Computed values

Crystal, Symmetry, Functional, Shear modulus [GPa], Young's modulus [GPa], Poisson ratio, Density [g/cm³], Hydrostatic bulk modulus [GPa], Universal anisotropy index, experiment
Ba3Al3P5, R-3c, r2SCAN+rVV10, 23.6, 60.3, 0.28, 3.62, 45.1, 0.55, "density 3.624 g/cm³ (rhombohedral, 200 K, X-ray density)"
Cu2PtSc8, "C2/m, monoclinic", r2SCAN meta-GGA, 37.3, 96.7, 0.30, 5.03, 78.4, 0.83, -
FeBa3Sb2O6, "C2/m, monoclinic", r2SCAN+U, 45.5, 114, 0.25, 6.42, 76.8, 0.39, -
TaTeS, "P21/m, monoclinic", r2SCAN+rVV10, 21.9, 55.8, 0.27, 8.08, 31.5, 4.9, -
TeSeF, "P-1, triclinic", r2SCAN+rVV10, 14.8, 37.3, 0.26, 5.62, 21.6, 3.3, -
Al3GaIrSr, "Pmma, orthorhombic", r2SCAN meta-GGA, 49.0, 119, 0.22, 6.04, 68.5, 0.57, -
In2Ca3Si3O12, "Ia-3d, cubic", r2SCAN meta-GGA, 71.0, 183, 0.29, 4.44, 143, 0.11, -
Y2FeIr2, Immm, r2SCAN meta-GGA, 41.4, 113, 0.36, 10.4, 134, 0.56, -
Ti2FeIr2CuIn2, P-4m2, r2SCAN meta-GGA, 51.4, 140, 0.37, 11.2, 175, 1.7, -
lithium disilicate, "Ccc2, orthorhombic", r2SCAN meta-GGA, 52.5, 130, 0.24, 2.46, 81.5, 0.31, "Young's modulus 122 GPa (polycrystal, 295 K, ultrasonic resonance), Poisson's ratio 0.19 (polycrystal), density 2.454 g/cm³ (orthorhombic); Li2Si2O5 (amorphous): shear modulus 30 GPa"
Zr6IrZn5, Cmmm, r2SCAN meta-GGA, 41.2, 111, 0.35, 8.10, 126, 1.7, -
NiP4O11, P21/c, r2SCAN+U, 32.4, 74.5, 0.15, 2.86, 32.5, 0.70, -